In the lab, BiTe (P-3m1) shows a volume of 33.89 Å³/atom (diffraction).
Task: estimate the r2SCAN+rVV10 result for tsumoite (bismuth monotelluride).
Answer: volume 35 Å³ per atom

Measurements on CoSb2O6 (P42/mnm) find an optical gap of 1.82 eV (powder, UV-visible spectroscopy).
Task: estimate the r²SCAN result for trirutile cobalt antimonate.
Answer: calculated band gap 0.0 eV

Task: estimate the HSE result for CoHf$_2$SbTe$_2$ in R3m.
Answer: calculated least direct gap 0.92 eV

Q: What does r²SCAN give for niobium monosulfide in P-6m2?
A: The formation energy is -1.1 eV per atom.

Task: estimate the r²SCAN result for EuDy$_2$S$_4$ in Pnma.
Answer: formation energy -2.5 eV per atom

Q: What does r2SCAN+U give for cobalt(III) phosphate in Cc?
A: The net magnetic moment is 0.0 μB per atom.

Task: estimate the r²SCAN result for tantalum tetraboride in Cmcm.
Answer: net magnetic moment 0.0 μB per atom

Experiment gives NaMnCrF6 (phase not stated) a saturation moment per atom of 0.67 μB (4.2 K).
Task: estimate the r2SCAN+U result for NaMnCrF$_6$ in P321 (remark: the magnetic order is undecided).
Answer: net magnetic moment 0.9 μB per atom